Simulation summary

- YNiC2 (space group Amm2): DFT-r2SCAN heat of formation -0.5 eV atom⁻¹
- Pb<sub>3</sub>SSnTe<sub>3</sub> (space group R3m), -2% uniaxial strain parallel to [0001]: DFT-HSE06 mean strain normal to the load axis 0.606 %
- HfS<sub>6</sub>Ti<sub>2</sub> (space group P-31m), (0001)-plane biaxial strain: -1%: HSE06+D3(BJ) calculated E<sub>g</sub> (direct) 1.510 eV, strain energy 2.359 meV atom⁻¹, mean in-plane stress (negative in compression) -2.023 GPa
- CdO<sub>3</sub>Sr<sub>2</sub> (space group I4/mmm): DFT-r2SCAN heat of formation -2.4 eV atom⁻¹
- Cu<sub>3</sub>NbTaW (space group Pm): BLYP (remark: doubtful: it includes the strain energy of another functional's geometry) heat of formation 0.2 eV atom⁻¹
- GaIn<sub>6</sub>Sb<sub>7</sub> (space group R3m): PET-MAD-S 1.6 (machine-learned potential) (remark: without LO-TO splitting) highest optical phonon frequency at Γ 205 cm^-1
- AsZr<sub>2</sub> (space group I4/mmm), +2% [001] uniaxial strain, lateral dimensions fixed: mTASK density of states within about 0.2 eV of the Fermi energy 0.496 states/eV per atom
- 1T-S<sub>2</sub>V, -1.2% uniaxial strain parallel to [11-20]: HSE06+D3(BJ) lowest zone-centre optic mode frequency (negative when imaginary) 208.4 cm^-1
- wurtzite SZn (space group P6<sub>3</sub>mc): DFT-PBEsol mean κ<sub>lat</sub> (T = 300 K) 41.61 W/mK, in-plane (⊥ c) lattice thermal conductivity at 300 K 40.49 W/mK, c-axis κ<sub>lat</sub> at 300 K 43.85 W/mK, direction-averaged lattice contribution to the thermal conductivity at 300 K with every element isotopically pure 47.33 W/mK [experimental value: SZn (F-43m): thermal conductivity 18.6 W/(m K) (polycrystal, 99.99% dense, 300 K, steady-state longitudinal heat flow); SZn (cubic, F-43m): thermal conductivity 26.6 W/(m K) (single crystal, 298 K); SZn (wurtzite, P63mc): thermal conductivity 27 W/(m K) (in the basal plane)]
- Cu<sub>6</sub>Ga<sub>2</sub>N (space group Fm-3m): HSE12s (remark: doubtful) density of states within about 0.2 eV of the Fermi energy 0.272 states/eV per atom
- Cr<sub>3</sub>V (space group Fm-3m): DFT (LDA) density of states within about 0.2 eV of the Fermi energy 0.548 states/eV per atom, avg. Fermi velocity v<sub>F</sub> 5.251 10⁵ m/s
- S<sub>2</sub>SnTe<sub>2</sub>W (space group C2): DFT-PBEsol volume 35 Å^3/atom
- Sc<sub>2</sub>Te<sub>4</sub>Ti (space group Cmmm): DFT-PBEsol magnetization M 0.1 μB/atom
- HgSe<sub>2</sub>Te<sub>2</sub>Zn<sub>3</sub> (space group Pm): PET-OMat-S (machine-learned potential) bulk modulus B 45 GPa
- S<sub>2</sub>Sb<sub>2</sub>Se (space group R-3m), (0001)-plane biaxial strain: -2.25%: r2SCAN+D3(BJ) volume 25 Å^3/atom
- BaMgPd2Zn2 (space group P-3m1): GAM density of states within about 0.2 eV of the Fermi energy 0.478 states/eV per atom